Simulation summary

Within DFT-r2SCAN, Nb4Ru5Ag in C2/m, #12 is found to have a B0 of 228 GPa.
Experiment gives NbN (P63/mmc) at ambient pressure a volume of 10.55 Å³/atom (diffraction). δ′-niobium nitride (pressure: 1.5 GPa) was studied in DFT-r2SCAN, where its mean atomic volume equals 10.8 Å3/atom.